crystal	symmetry	system	functional	result	measured
TaRuPtCu	Pmmm	-	r2SCAN	lattice constant a 3.582 Å; lattice constant b 3.863 Å; lattice constant c 4.152 Å; density 15.62 g/cm³; mean distance to the nearest neighbour 2.634 Å	-
Ru₂PtNi	Cmmm	under biaxial strain of +2.4% in the (100) plane	r2SCAN	lattice constant a 5.144 Å; lattice constant b 7.835 Å; lattice constant c 2.719 Å; density 13.82 g/cm³; mean distance to the nearest neighbour 2.572 Å; shortest distance from Pt to its first shell of neighbours 2.572 Å	-
ScAl₂N₃	P-6m2	+0.75% [1-100] uniaxial strain	HSE06	lattice constant a 3.485 Å; lattice constant c 12.68 Å; density 3.530 g/cm³; mean distance to the nearest neighbour 1.990 Å; shortest distance from Al to its first shell of neighbours 1.963 Å; longest distance from Al to its first shell of neighbours 2.181 Å	-
Al₂NP	R3m	under biaxial strain of -1.5% in the (0001) plane	r2SCAN	lattice constant a 3.406 Å; lattice constant c 17.46 Å; density 2.810 g/cm³; mean distance to the nearest neighbour 2.015 Å; shortest distance from P to its first shell of neighbours 2.231 Å; longest distance from P to its first shell of neighbours 2.334 Å	-
Mg₃Ga₂O₆	R3m	under biaxial strain of -2.4% in the (0001) plane	r2SCAN	lattice constant a 3.138 Å; lattice constant c 41.40 Å; density 4.349 g/cm³; mean distance to the nearest neighbour 1.925 Å; shortest distance from Mg to its first shell of neighbours 1.921 Å; longest distance from Mg to its first shell of neighbours 1.971 Å	-
Cs₂LiAlCl₆	Fm-3m	pressurized to 1 GPa	r2SCAN	lattice constant a 9.976 Å; density 3.428 g/cm³; mean distance to the nearest neighbour 2.613 Å; shortest distance from Li to its first shell of neighbours 2.642 Å; longest distance from Li to its first shell of neighbours 2.642 Å; change in volume -3.541 %	-
BSi₂P	I-42d	pressurized to 8 GPa	HSE06	lattice constant a 4.866 Å; lattice constant c 9.663 Å; density 2.843 g/cm³; mean distance to the nearest neighbour 2.041 Å; shortest distance from B to its first shell of neighbours 1.971 Å; longest distance from B to its first shell of neighbours 1.971 Å	-
RuPdSi₂	P4/mmm	-	r2SCAN	lattice constant a 2.918 Å; lattice constant c 6.188 Å; density 8.306 g/cm³; mean distance to the nearest neighbour 2.555 Å	-
In₂Ga₄NP₄As	P1	under biaxial strain of -0.5% in the (100) plane	HSE06	lattice constant a 6.659 Å; lattice constant b 6.644 Å; lattice constant c 7.395 Å; density 4.885 g/cm³; mean distance to the nearest neighbour 2.230 Å; shortest distance from As to its first shell of neighbours 2.399 Å	-
NbRuSb half-Heusler	-	-	r2SCAN	lattice constant a 6.162 Å; density 8.962 g/cm³; mean distance to the nearest neighbour 2.668 Å; shortest distance from Ru to its first shell of neighbours 2.668 Å; longest distance from Ru to its first shell of neighbours 2.668 Å	a = 6.137 Å (experimental value quoted from Evers et al.)
AlB₃N₄	P-43m	-1.5% [111] uniaxial strain	r2SCAN	lattice constant a 3.810 Å; density 3.467 g/cm³; mean distance to the nearest neighbour 1.619 Å; shortest distance from N to its first shell of neighbours 1.596 Å; longest distance from N to its first shell of neighbours 1.771 Å; mean transverse strain 0.221 %	-
RuSi	R-3m	-	r2SCAN	lattice constant a 4.121 Å; lattice constant c 5.060 Å; density 8.648 g/cm³; mean distance to the nearest neighbour 2.524 Å; mean distance from Si to its 8 nearest neighbours 2.526 Å	RuSi (FeSi type, P213): density 8.25 g/cm³